| Compound | Symmetry | Case | Method | Result | measured |
|---|---|---|---|---|---|
| BaHgSn | P6₃mc | - | r2SCAN+rVV10 | volume 33 Å³/atom | BaHgSn (P63/mmc): volume = 33.17 Å³/atom (diffraction) |
| ScTeBr | P21/m | - | r2SCAN+D4 | volume 31 Å³/atom | - |
| KBr2Cl | C2/m | - | r2SCAN+rVV10 | static dielectric constant 32 | - |
| YNiGe₃ | Cmmm | - | r²SCAN | net magnetic moment 0.0 μB/atom | - |
| Cs₂Pd₃Si₃ | P6̄2m | - | the learned potential PET-MAD | height above the crystal of the lowest other structure found, in a learned potential at its own relaxed structures -175 meV per atom | - |
| MgGa₂As₂S₄ | P3̄m1 | - | optB86b-vdW | net magnetic moment 0.0 μB/atom | - |
| SrMg₂ | Fd3̄m | - | r²SCAN | formation energy -0.1 eV/atom | SrMg2 (P63/mmc): formation enthalpy = -21.4 kJ/mol |
| LiMgPdSb | F4̄3m | - | r²SCAN | formation energy -0.5 eV/atom | - |
| K₃Au₅Cd₂ | Cmmm | - | r2SCAN, for the best-conducting or the mean polarisation | energy of the lowest plasmon for the best-conducting or the mean polarisation 6.02 eV | - |
| MgBeN | R3̄m | - | r2SCAN+rVV10 | volume 10 Å³/atom | - |
| Li₂Mg₂Pt | R3̄m | - | r2SCAN+rVV10, for the best-conducting or the mean polarisation | energy of the lowest plasmon for the best-conducting or the mean polarisation 8.89 eV | - |
| ZnSc₂S₄ thiospinel | - | - | HSE06 | calculated least direct gap 1.54 eV | band gap = 2.07 eV (powder, diffuse reflectance) |
| dhcp iron monohydride | - | - | r²SCAN | largest atomic moment 2.53 μB; magnetisation 2.20 T; size of the spin polarisation at Fermi level 66 %; lead of parallel spins over the best other order 37 meV per magnetic atom | FeH (ε' (double hcp), P63/mmc): saturation moment per atom = 1.1 μB (0 K, approximate, x about 1) |
| CaCr₂Se₄ | P2/m | - | r²SCAN | mean electron effective mass 0.62 m_e | - |
| LiZn₂BO₄ | Pnma | - | r²SCAN | density-of-states mass of the electrons 0.41 mₑ; electron mass in the lightest direction 0.40 mₑ; electron mass in the heaviest direction 0.45 mₑ; electrons' distance to the next band at their edge 1.80 eV; density-of-states mass of the holes 7.47 mₑ; hole mass in the lightest direction 2.09 mₑ | - |
| Ge7SiAs8Se8 | Fdd2 | gap: HSE06, wavelength: 589, thickness: 500 | r2SCAN+rVV10 with independent particles and HSE06's gap, at 589 nm | refractive index at 589 nm, if that lies below the direct gap 3.36; birefringence at 589 nm, if that lies below the direct gap 0.135 | - |
| Rb₂(N₃)Br | I4/mcm | - | r²SCAN | volume 24 Å³/atom | - |
| Ti4C3N | Pm-3m | - | r²SCAN | phonon-limited resistivity at 300 K 15 μΩ cm | - |
| TiSb12O20 | I23 | - | r2SCAN, averaged at 300 K | mean hole mass 1.68 mₑ | - |
| ErAu₄ | I4/m | - | r²SCAN | density 16.89 g/cm³; energy above competing phases -23 meV/atom; states at Fermi level 0.28 per eV per atom | - |
| NiHfS₂ | R3m | - | r2SCAN+rVV10 | volume 17 Å³/atom | - |
| HfGeTe4 | Cmc21 | - | r2SCAN+rVV10, averaged at 300 K | mean hole mass 0.46 mₑ | - |
| InSnCl₃ | Cmcm | - | r2SCAN+rVV10 | density 3.91 g/cm³; energy above competing phases 75 meV/atom; cohesive energy 3.10 eV/atom | - |
| BaSn | Pm3̄m | - | r2SCAN+rVV10 | formation energy -0.7 eV/atom | - |